formula  symmetry  system  functional  remark  magnetization M [μB/atom]  experimental value
SrMnCl4  P2/m  spins parallel  PBEsol+SOC  -  0.83  -
BaFeSeO6  C2  spins parallel  HSE06  -  0.22  -
Co3Ga2  P4/mmm  -  r²SCAN  doubtful  0.57  -
FeRhCu2  P4/mmm  -  r²SCAN  -  1.04  -
C10H24N2NiO6  C2  at 4 GPa  SCAN  -  0.05  -
EuPt  Cmcm  -  PBEsol  -  3.40  -
FeCo4Sn5  P4/mmm  -  LDA  -  0.36  -
MnCo2Pd9  P4/mmm  on the lattice of MnCo2Ni9  HSE03  -  0.96  -
D022 VPt3  I4/mmm  -2% uniaxial strain along [001]  TM  -  0.16  unstrained VPt3 (I4/mmm): saturation moment per atom = 0.025 μB (4.2 K, high-field magnetization to 150 kOe)
Ti4CoAu8Al3  P4/mmm  at 8 GPa  HLE17  -  0.52  -
CoPd5  Cmmm  -  WC  -  0.63  -
Co3Pt4Cu5  P3m1  +0.75% uniaxial strain along [11-20]  r²SCAN  -  0.51  -
H4Pb2CuO4Br2  P4mm  -  TASK  -  0.08  -
HfTiCoSi2  I-4m2  -  PBEsol  -  0.21  -
Cs3RbRhO4  Cm  +1.8% shear strain between [010] and [100]  mBEEF  -  0.33  -
CoRu5Sn6  C2/m  +2.4% biaxial strain in the (001) plane  TM  doubtful  0.04  -
CrCo3  I4/mmm  +1% biaxial strain in the (001) plane, other dimensions held  PBEsol  doubtful  0.40  -
RbFeGaF6  P312  +1.2% shear strain between [0001] and [1-100]  mTASK  -  0.44  -
Ir3Co  I4/mmm  +2% uniaxial strain along [001]  PBEsol  -  0.30  -
Sc2MnRh3  Cmmm  -  r²SCAN  -  0.75  -
NpAl3  Pm-3m  +3% uniaxial strain along [110]  SCAN+rVV10  not the ground state  1.05  -
NpPt  Cmcm  +1% biaxial strain in the (001) plane  optB88-vdW+SOC  -  1.71  -
PuBr3  P63/m  -  PBEsol  -  1.25  -
ScAgCu2F8  I-4  -  r2SCAN+D3(BJ)-ATM  -  0.17  -